{"formula": "Pt3PdS4", "sg": "Cmmm", "xc": "hybrid DFT (HSE06)", "calculated E_gap [eV]": 1.32}
{"formula": "Ta2SrBa3O9", "sg": "P-3m1", "xc": "hybrid DFT (HSE06)", "calculated E_gap [eV]": 4.95}
{"formula": "Na2BaMgC2O6F2", "sg": "P-3m1", "xc": "hybrid DFT (HSE06)", "calculated E_gap [eV]": 6.19}
{"formula": "Al2GaInZn", "sg": "I4mm", "xc": "DFT (r2SCAN)", "calculated E_gap [eV]": 0.00}
{"formula": "InAgSiS4", "sg": "I-4", "xc": "hybrid DFT (HSE06)", "calculated E_gap [eV]": 2.90}
{"formula": "CaIn2Sn", "sg": "I4/mmm", "xc": "DFT (r2SCAN)", "calculated E_gap [eV]": 0.00}
{"formula": "AgSCN", "sg": "R3m", "xc": "DFT (r2SCAN)", "calculated E_gap [eV]": 2.58, "measured": "AgSCN (C2/c): band gap 3.4 eV (powder, nanostructure, diffuse reflectance)"}
{"formula": "Ca5Na2I12", "sg": "P-1", "xc": "DD-r²SCANH with spin-orbit coupling", "calculated E_gap [eV]": 5.85}
{"formula": "LiB6", "sg": "Cmmm", "xc": "DFT (r2SCAN)", "calculated E_gap [eV]": 1.43}
{"formula": "InCuPd5Fe", "sg": "P4/mmm", "xc": "DFT (r2SCAN)", "calculated E_gap [eV]": 0.00}
{"formula": "Cd2LaKO4", "sg": "P-3m1", "xc": "hybrid DFT (HSE06)", "calculated E_gap [eV]": 2.58}
{"formula": "Zn3NaK2P3", "sg": "P-62m", "xc": "hybrid DFT (HSE06)", "calculated E_gap [eV]": 1.54}
{"formula": "BiGeSbO6", "sg": "P312", "xc": "hybrid DFT (HSE06)", "calculated E_gap [eV]": 3.79}
{"formula": "ReNbB2", "sg": "Amm2", "xc": "DFT (r2SCAN)", "calculated E_gap [eV]": 0.00}
{"formula": "Na3CuSn2S6", "sg": "P63", "xc": "DFT (r2SCAN)", "calculated E_gap [eV]": 1.02}
{"formula": "Zn2Ge2As3P", "sg": "Fmm2", "xc": "hybrid DFT (HSE06)", "calculated E_gap [eV]": 0.29}